Simulation summary

With r²SCAN, we obtain for ScFeS3 (Pm-3m) an electronic DOS in a window of about ±0.2 eV centered on the Fermi energy of 0.719 states/eV per atom, a spin polarization around the Fermi energy of -70.35 % and a maximum local spin moment of 2.592 Bohr magnetons. Calculations on α-PbO2-type magnesium hydride ((001) biaxial strain, ε∥ = +2%, ε⊥ = 0) with PBE yield a direction-averaged hole mass mh (harmonic mean) of 1.038 m_e, a strain energy per atom of 2.462 meV/atom and a mean in-plane stress σ∥ (positive = tensile) of 2.110 GPa. Calculations on LiTiAg2 (Fm-3m) with PET-OMAD-S (machine-learned potential) yield a longitudinal wave velocity of the polycrystalline aggregate of 4.176 km/s, a speed of sound (shear waves, polycrystal) of 1.975 km/s and an elastic-constant Debye temperature TD of 263.5 K. With r²SCAN, we obtain for HfTiVN3 (I4mm) (-1.2% biaxial strain in the (001) plane) an electronic DOS in a window of about ±0.2 eV centered on the Fermi energy of 0.453 states/eV per atom, a strain energy per atom of 6.465 meV/atom and a mean in-plane stress σ∥ (positive = tensile) of -9.094 GPa. With HSE06, we obtain for a 2D sheet of zinc oxide a calculated band gap Eg of 2.53 eV. Calculations on DyY₃Fe₄Si₄ (No. 99) with PBE yield a volume of 17.7 Å³/atom. Calculations on SnPBr (No. 156) with r²SCAN+D3(BJ) yield a crystal density of 4.728 g cm⁻³, a mean nearest-neighbor separation of 2.681 angstrom, an a-axis length of 3.876 angstrom, a cell parameter along the c axis of 6.199 angstrom and an avg. NN distance at the P site (3 neighbors) of 2.518 angstrom. With r²SCAN, we obtain for Rb₅AgTe₃ (No. 189) (at a pressure of 1 GPa) a relative change in volume ΔV/V0 of -9.243 %. With PBEsol, we obtain for tetragonal barium titanate (at a pressure of 8 GPa) a relative change in volume ΔV/V0 of -4.845 %. Calculations on vacancy-ordered double perovskite potassium hexaiodoplatinate (No. 225) with TPSS yield a formation energy from the elements of -0.84 eV per atom. With PBEsol, we obtain for Y₂PtPdBi₂ (No. 160) an a-axis length of 4.692 angstrom, a cell parameter along the c axis of 22.95 angstrom, a crystal density of 10.22 g cm⁻³, a mean nearest-neighbor separation of 2.862 angstrom, a shortest Y–neighbor distance in the first coordination shell of 2.861 angstrom and a maximum first-shell bond length around yttrium of 2.878 angstrom. With PET-OMat-S (machine-learned potential), we obtain for Fe (Fm-3m) an isotropic shear modulus μ (Hill approximation) of 99.60 GPa, an isotropic Young's modulus in the Voigt–Reuss–Hill (VRH) scheme of 228.1 GPa, an elastic stiffness constant C11 of 166.7 GPa, an elastic stiffness constant C12 of 77.17 GPa, an elastic stiffness constant C44 of 168.7 GPa and a VRH Poisson's ratio of 0.145. In the lab, Fe (Im-3m) shows a Young's modulus of 197 GPa (298 K) and a Poisson's ratio of 0.291 (treated as isotropic solid). In the lab, Fe (bcc, Im-3m) shows a shear modulus of 81.6 GPa. With LDA, we obtain for Ga3PAs2 (P3m1) a calculated Eg^dir of 0.390 eV. With LDA, we obtain for Ga3AlP3As (Cm) (+3% biaxial strain in the (001) plane) a direction-averaged hole mass mh (harmonic mean) of 0.184 m_e, a strain energy per atom of 17.64 meV/atom and a mean in-plane stress σ∥ (positive = tensile) of 4.456 GPa. With PBE, we obtain for Zn₄SnGeSi₂N₈ (No. 1) a maximum first-shell bond length around nitrogen of 2.111 angstrom. With PBE, we obtain for GeSi₃C₃Sn (No. 8) (+0.5% (100) biaxial strain) a volume of 14.2 Å³/atom. Calculations on SrScCrO₄ (No. 62) with PBE+U yield a total magnetic moment per atom of 0.00 μ_B/atom. Calculations on MnPdPtCo (P4mm) with PBEsol yield a total magnetic moment per atom of 1.39 μ_B/atom. Calculations on In₆GaAlN₈ (No. 6) with PBEsol yield a volume of 14.3 Å³/atom. Calculations on LiCu₄PAs₂ (No. 123) with PBE+D3(BJ) yield an electronic DOS in a window of about ±0.2 eV centered on the Fermi energy of 0.518 states/eV per atom. Calculations on Sr₂CrAl₃O₈ (No. 4) with PBE+U yield a formation energy from the elements of -3.16 eV per atom. With PBE+D3(BJ), we obtain for AlN (F-43m) (remark: doubtful: it includes the strain energy of another functional's geometry) a formation energy from the elements of -1.47 eV per atom. Experimentally, AlN (P63mc) has a formation enthalpy of -76.1 kcal/mol (298 K, dissociation pressure). With PET-OMAD-S (machine-learned potential), we obtain for gamma-molybdenum monocarbide (shear strain of +0.75% between the [11̄00] and [112̄0] directions) a lowest ω_opt(Γ) (< 0 if imaginary) of 578.6 cm-1. With PBE, we obtain for KHAs₂O₆ (No. 14) (+3.6% (100) biaxial strain) a volume of 14.9 Å³/atom. As measured, unstrained KHAs2O6 (P21/c) has a volume of 13.29 Å³/atom (293 K, diffraction).